Calculated properties

Crystal & Space group & System & Functional & Calculated band gap [eV] & measured \\
\hline
AlBP$_{2}$ & #160 & - & GGA-PBEsol & 0.35 & - \\
ScAl2N3 & P3m1 & +3% uniaxial strain along [0001] & GW (G0W0@PBE) & 4.07 & - \\
InBNSb & #160 & - & PBE+D3(BJ) & 0.00 & - \\
InAl$_{3}$As$_{4}$ & #215 & - & GW (G0W0@PBE) & 2.08 & - \\
V$_{3}$Cr & #225 & - & GGA-PBEsol & 0.00 & - \\
cubic indium phosphide & #216 & - & HSE06@PBE & 1.35 & band gap = 1.41 eV (zincblende, 0 K) \\
InGaN2 & P3m1 & on the lattice of InAlN2 & PBE0 & 2.26 & In0.5Ga0.5N (alloy, wurtzite, P63mc): band gap = 1.75 eV (film, 295 K, optical absorption) \\
Ge3Si & P-4m2 & +4.5% uniaxial strain along [001] & HSE06 & 0.63 & - \\